Crystal & Space group & Case & Theory & Remark & Result & experiment \\
\hline
La2O2(SO4) & C2/c, No. 15 & - & B3LYP & - & volume per atom 14.2 Å³/atom & - \\
inverse spinel NiFe2O4 & Imma, No. 74 & - & r²SCANh & - & incompressibility 206 GPa & NiFe2O4 (Fd-3m): bulk modulus = 198.2 GPa (single crystal, from measured single-crystal elastic constants) \\
type-II clathrate Na3Si17 & - & - & BLYP & - & ΔEf 0.04 eV/atom & - \\
K3Nb2AsSe11 & Cc, No. 9 & - & PBE0 & - & lattice parameter a 15.114 Å; b 13.373 Å; unit cell dimension c 10.074 Å; beta 99.43 deg & - \\
zinc-blende CdTe & - & - & optB86b-vdW & - & isotropic shear modulus 12.7 GPa; effective isotropic Young modulus Y 34.3 GPa; effective isotropic Poisson ratio 0.353; elastic constant C11 48.9 GPa; elastic constant C12 34.0 GPa; elastic constant C13 34.0 GPa & shear modulus = 13.9 GPa (polycrystal), Young's modulus = 36.52 GPa (cubic), Poisson's ratio = 0.41 (zincblende), C11 = 53.3 GPa (cubic, single crystal, 300 K, ultrasonic or resonance frequency), C12 = 38.4 GPa (zincblende, 77 K) \\
CsCl-type ScRu & - & - & optB86b-vdW & - & lattice parameter a 3.183 Å & a = 3.203 Å (experimental lattice constant quoted from earlier work) \\
rutile CrO2 & P42/mnm & - & rev-vdW-DF2 & - & net magnetic moment μ 0.67 Bohr magnetons per atom & saturation moment per atom = 0.69 μB (rutile) \\
Ca2MgSi2O7 & P-421m & - & PBE+D3 & - & ΔEf -3.04 eV/atom & formation enthalpy = -926.2 kcal/mol (akermanite, 298 K) \\
Ni2HfGa & Fm-3m, No. 225 & - & r²SCAN, corrected for spin-orbit coupling & - & ΔEf -0.56 eV/atom & - \\
EuAuSb & P63/mmc, No. 194 & - & LAK & - & ΔEf -0.89 eV/atom & - \\
B2 CoAl & Pm-3m & - & LDA & - & Co spin magnetic moment ms 0.00 μB & - \\
RbTbSe2 & R-3m, No. 166 & structure relaxed with r2SCAN+rVV10 & HSE & 4f levels left out & theoretical min. direct gap 3.50 eV & - \\
aragonite-type BaCO3 & - & - & GGA-PBE & - & theoretical min. direct gap 4.46 eV & - \\
CaMg2 & P63/mmc & - & MS2 & - & ΔEf -0.12 eV/atom & formation enthalpy = -39.7 kJ/mol, or -0.137 eV/atom (C14) \\
BeSO4 & I-4 & - & PBE0 & - & ΔEf -1.92 eV/atom & formation enthalpy = -288.05 kcal/mol (α, 298 K) \\
hexagonal close-packed Tb & - & - & vdW-DF3-opt2 & - & volume per atom 30.7 Å³/atom & volume = 32.13 Å³/atom (diffraction) \\